Computed values

We ran HSE06@PBE on Na₂Si₂Se₅ [Cmcm, orthorhombic] (-2.25% biaxial strain in the (100) plane, other dimensions held) and found that its calculated electronic band gap is 3.39 eV.
When cubic BN (+2.4% uniaxial strain along [110], other dimensions held) is calculated with GW (G0W0 from PBE), the calculated electronic band gap is 5.80 eV. As measured, unstrained BN (cubic, F-43m) has a band gap of 6.4 eV.
When AlB₃N₄ [Imm2, orthorhombic] is calculated with r2SCAN+rVV10, the calculated electronic band gap is 2.83 eV.
When Al2PSb [R3m] (at 6 GPa) is calculated with HSE06 hybrid DFT, the calculated electronic band gap is 0.84 eV.
When Ni₃Ag₃In₂ [R3m, rhombohedral] (at 3 GPa) is calculated with TPSS, the calculated electronic band gap is 0.00 eV.
We ran HSE06@PBE on alpha-Li₃N (-0.5% biaxial strain in the (0001) plane) and found that its calculated electronic band gap is 2.10 eV. Experimentally, unstrained Li3N (P6/mmm) has a band gap of 2.2 eV (300 K).
We ran revTPSS on ScTaMo2 [P2/m] and found that its calculated electronic band gap is 0.00 eV.
We ran GW (G0W0 from PBE) on hexagonal La₂O₃ [P3̄m1, trigonal] (+3% biaxial strain in the (0001) plane) and found that its calculated electronic band gap is 5.22 eV. As measured, unstrained La2O3 (P-3m1) has a band gap of 5.4 eV.
We ran HSE06@PBE on ordered Hf₀.₅Zr₀.₅O₂ [Pc, monoclinic] (-0.5% biaxial strain in the (001) plane) and found that its calculated electronic band gap is 5.99 eV.
When PbSnO3 [R3c] is calculated with DFT (PBEsol), the calculated electronic band gap is 1.59 eV. In the lab, PbSnO3 (Fd-3m) shows a band gap of 2.8 eV (powder, UV-vis diffuse reflectance).
We ran HSE06@PBE on Sr2ZnS3 [Pnma] (+1.2% biaxial strain in the (001) plane) and found that its calculated electronic band gap is 3.42 eV.
When CaPtGa [Pnma, orthorhombic] (-1% uniaxial strain along [100]) is calculated with r2SCAN meta-GGA, the calculated electronic band gap is 0.00 eV.